Simulation summary

A15 V₃Al by SevenNet-l3i5 (machine-learned potential) => volume 13.9 Å³/atom
Hf₃S₂SeTe₃ (space group R3) by BEEF-vdW => volume 29.2 Å³/atom
Pd2Co3Ni2 (space group R3m) by SevenNet-0 (machine-learned potential) => volume 12.5 Å³/atom
B2 VRu (space group Pm-3m), -1.2% [111] uniaxial strain by SCAN => volume 13.1 Å³/atom [measured: unstrained VRu (Pm-3m): volume 13.37 Å³/atom (diffraction)]
K7Li5Sb4O16 (space group P2) by DFT-PBEsol => volume 14.3 Å³/atom
InZrN₂ (space group P4/mmm) by DFT-PBEsol => volume 12.5 Å³/atom
V₂Pt₃ (space group Immm), -3% biaxial strain parallel to (100) by DFT (r2SCAN) => volume 13.8 Å³/atom
YMnCoGe2 (space group I-4m2) by GAM (remark: doubtful) => volume 16.9 Å³/atom
FrKNaAuTe₂ (space group P3m1) by PET-MAD-S 1.6 (machine-learned potential) => volume 36.1 Å³/atom
C₁₆H₈Br₈GaS₄Se₈ (space group C2/c), -1% [001] uniaxial strain by rVV10 => volume 18.5 Å³/atom [measured: unstrained C16H8Br8GaS4Se8 (C2/c): volume 19.03 Å³/atom (293 K, diffraction)]
SnSeO₅ (space group C2/c), external pressure of 3 GPa by DFT-PBEsol => volume 13.7 Å³/atom
CaCu2O2 (space group I41/amd) by SevenNet-l3i5 (machine-learned potential) => volume 13.5 Å³/atom
Hf₄Si₂CN (space group P-3m1) by MS1 => volume 14.9 Å³/atom
CaInAlSe4 (space group I-4) by DFT-PBEsol (remark: doubtful: it relaxed to a cell whose proportions differ from the given one's by over 8%) => volume 27.5 Å³/atom
Zr3MoC4 (space group I4/mmm) by hybrid DFT (HSE06) => volume 12.0 Å³/atom
BaCaTi2O6 (space group Amm2), -3% biaxial strain in the (010) plane by rigid-ion Morse (force field) (remark: doubtful) => volume 11.6 Å³/atom
C₁₀H₆S₂ (space group P-1), external pressure of 0.5 GPa by rVV10 => volume 10.7 Å³/atom [measured: C10H6S2 (P-1) at ambient pressure: volume 11.80 Å³/atom (298 K, diffraction)]
ZrSe₃ (space group Cmcm) by rev-vdW-DF2 => volume 24.1 Å³/atom [measured: ZrSe3 (P21/m): volume 23.74 Å³/atom (diffraction)]
YMn2Co2 (space group I4/mmm) by DFT-PBEsol (remark: not the ground state) => volume 14.3 Å³/atom
double perovskite LiLa₂NbO₆ by DFT-PBEsol => volume 12.6 Å³/atom
Zn₃Si₂GeP₆ (space group C2) by SevenNet-l3i5 (machine-learned potential) => volume 19.7 Å³/atom
AuAlS₂ (space group P4₂/m) by DFT (LDA) (remark: doubtful: it relaxed to a cell whose proportions differ from the given one's by over 8%) => volume 22.6 Å³/atom
Hg₅MgSe₅Te (space group Pmm2) by GAM => volume 33.1 Å³/atom
Cr₃PtN (space group P-4m2) by SevenNet-l3i5 (machine-learned potential) (remark: doubtful) => volume 11.3 Å³/atom
Pb₂Hg₃SnS₆ (space group P3m1) by TM => volume 22.9 Å³/atom
In₂Sn₇ (space group P-31m) by DFT (r2SCAN) => volume 27.3 Å³/atom
CaMgCd₂Al₂ (space group P-3m1) by DFT (r2SCAN) => volume 22.4 Å³/atom
C₃H₆N₆O₅ (space group P2₁/c) by HSE06+D3(BJ) => volume 9.7 Å³/atom [measured: volume 9.64 Å³/atom (173 K, diffraction)]
tetragonal BaMoO₄ by PET-MAD-S 1.6 (machine-learned potential) => volume 16.8 Å³/atom [measured: volume 16.67 Å³/atom (298 K, diffraction)]
Ag₂CuNTe₄ (space group P-42c) by MACE-MPA-0 (machine-learned potential) => volume 26.4 Å³/atom
U₂RhC₂ (space group I4/mmm) by DFT (LDA) => volume 14.1 Å³/atom
Sr₂NI (space group R-3m) by hybrid DFT (HSE06) => volume 26.9 Å³/atom [measured: volume 26.83 Å³/atom (diffraction)]